{"formula": "Ca4N2Se", "sg": "Cmcm", "case": "under an applied pressure of 15 GPa", "xc": "DFT-HSE06", "calculated minimum vertical band gap [eV]": 2.160}
{"formula": "AlGa3Se4Te2", "sg": "Cm", "xc": "DFT-PBEsol", "calculated minimum vertical band gap [eV]": 0.779}
{"formula": "Ba2CdSe2F2", "sg": "P-4m2", "case": "+1.2% shear deformation between [100] and [001]", "xc": "WC", "calculated minimum vertical band gap [eV]": 1.848}
{"formula": "Ca2AgBiTe4", "sg": "P2/m", "xc": "DFT-HSE06", "calculated minimum vertical band gap [eV]": 1.119}
{"formula": "PbAl2ZrO6", "sg": "R32", "xc": "WC", "calculated minimum vertical band gap [eV]": 2.831}
{"formula": "Pb2ScBiO6", "sg": "R-3", "case": "+1.5% uniaxial strain along [0001]", "xc": "DFT-HSE06", "calculated minimum vertical band gap [eV]": 2.779, "hole effective mass m_h* harmonically averaged over directions [m₀]": 1.202, "ΔE vs. the undeformed cell [meV/atom]": 1.248, "tension-positive uniaxial stress [GPa]": 2.214}
{"formula": "K2NaLaF6", "sg": "I4/m", "case": "+1.5% biaxial strain in the (001) plane", "xc": "vdW-DF3-opt1", "calculated minimum vertical band gap [eV]": 6.144}
{"formula": "CuScS2", "sg": "P-4m2", "case": "in the CuInS2 lattice", "xc": "DFT-HSE06", "calculated minimum vertical band gap [eV]": 2.960, "50th-percentile optical transition energy [eV]": 6.008, "measured": "unstrained CuScS2 (P3m1): smallest direct gap = 2.3 eV (optical absorption)"}